Computed values

ZnTe, +1% (001) biaxial strain
functional: WC
average electron effective mass: 0.08 m₀
experimental value: unstrained ZnTe (F-43m): electron mass = 0.12 m_e (average weighted mass)

rutile SnO2 [No. 136]
functional: PBEsol on HSE06 bands+SOC
mean mobility of electrons over crystal directions at room temperature: 338.8 cm2/V·s
basal-plane electron mobility at room temperature: 290.9 cm2/V·s
mobility of electrons parallel to the c axis at room temperature: 434.6 cm2/V·s
average electron mobility in the strained plane at room temperature: 290.9 cm2/V·s
μn (300 K, normal to strain plane): 434.6 cm2/V·s
experimental value: electron mobility = 260 cm²/(V s) (single crystal, undoped), electron mobility = 250 cm²/(V s) (n-type), electron mobility = 240 cm²/(V s) (rutile, single crystal, 300 K, Hall mobility)

In3P2As [No. 156]
functional: PET-OMAD-S (machine-learned potential)
volume per atom: 26 A^3/atom

Ca2AsCl [No. 166]
functional: PBEsol
density: 3.068 g cm⁻³
mean nearest-neighbour distance: 2.906 angstrom
lattice constant a: 4.224 angstrom
lattice parameter c: 20.02 angstrom
avg. NN distance at the Cl site (6 neighbors): 3.065 angstrom

rock-salt ZrC
functional: r²SCAN
electron-phonon resistivity at 300 K: 18 μΩ·cm
experimental value: resistivity = 70 μΩ cm (cubic)

frankdicksonite (BaF2), -3% (111) biaxial strain
functional: RPBE
strain energy per atom: 10.65 meV/atom
mean biaxial stress (tension positive): -2.853 GPa

GaAs, +1.5% uniaxial deformation along [001]
functional: GFN1-xTB (tight binding)
volume per atom: 24 A^3/atom
experimental value: unstrained GaAs (F-43m): volume = 22.59 Å³/atom (diffraction)

GeSSe [No. 156], uniaxial [0001] strain of -1.5%, laterally clamped
functional: LDA
strain energy per atom: 0.551 meV/atom
uniaxial stress (+ tensile, − compressive): -0.605 GPa

Zn4SeTe3 [P-4m2]
functional: PBEsol
arithmetic mean of the Voigt and Reuss shear moduli: 24.77 GPa
E_VRH: 64.38 GPa
C11: 92.89 GPa
C12: 25.79 GPa
C13: 42.87 GPa

KZnAs [No. 194]
functional: WC
calculated E_gap: 0.4 eV

ordered Ga0.5Al0.5N [No. 122]
functional: PBEsol
arithmetic mean of the Voigt and Reuss shear moduli: 112.4 GPa
E_VRH: 282.8 GPa
C11: 278.6 GPa
C12: 152.7 GPa
C13: 152.7 GPa

AuZn2 [No. 225]
functional: PBEsol
average DOS within approximately ±0.2 eV of the Fermi level: 0.357 states/eV per atom
average Fermi velocity: 11.44 10⁵ m/s
C11: 94.61 GPa
C12: 96.34 GPa
C44: 2.37 GPa

NaCl-type LuS
functional: PBE
average DOS within approximately ±0.4 eV of the Fermi level: 0.379 states/eV per atom

TiTaGe2 [No. 123]
functional: r²SCAN
C13: 48.23 GPa
C33: 331.9 GPa
C44: 33.73 GPa
direction-averaged ωp: 4.324 eV
in-plane Drude plasma frequency: 4.232 eV
c-axis Drude plasma frequency: 4.502 eV

MoRuSi [No. 216]
functional: PET-OMAD-S (machine-learned potential)
arithmetic mean of the Voigt and Reuss shear moduli: 75.35 GPa
E_VRH: 203.3 GPa
C11: 301.2 GPa
C12: 186.2 GPa
C44: 90.28 GPa
ν (Hill average): 0.349

SrTe [Fm-3m], on the lattice of BaTe
functional: PBEsol0
calculated direct band gap: 3.618 eV
experimental value: unstrained SrTe (Fm-3m): smallest direct gap = 3.6 eV (optical spectroscopy)